HSE06 gives Li3SrCaPN4 (space group P2_1, No. 4) a volume of 12 Å³/atom.

r2SCAN predicts that Nb6Ni16Ge3As4 (space group R-3m, No. 166) has a volume of 13 Å³/atom.

r2SCAN0 gives Ca7PbTe8F48 (space group R3m, No. 160) a volume of 19 Å³/atom.

r2SCAN gives Ba10(O2)(PO4)6 (space group P-1) a volume of 16 Å³/atom.

r2SCAN+U gives SrCdFeGaO5 (space group P2_12_12_1, No. 19) a volume of 13 Å³/atom.

B3LYP gives SrCd11Zn11BeO24 (space group P1, No. 1) a volume of 14 Å³/atom.

HSEsol predicts that AgAl23Sn12Te12 (space group P1, No. 1) has a volume of 29 Å³/atom.

r2SCAN gives NbMoN3 (space group Cmcm, No. 63) a volume of 10 Å³/atom.

Experimentally, ScOF (P21/c) has a volume of 11.46 Å³/atom (diffraction). r2SCAN+rVV10 predicts that scandium oxyfluoride (space group Pmmn, No. 59) has a volume of 11 Å³/atom.

r2SCAN predicts that La3Mg3HfTaO12 (space group P1, No. 1) has a volume of 13 Å³/atom.

r2SCAN predicts that Li3LaAs2 (space group R-3m, No. 166) has a volume of 20 Å³/atom.

r2SCAN+U gives Li3Zn14Ni13Si2O32 (space group C2/m, No. 12) a volume of 9 Å³/atom.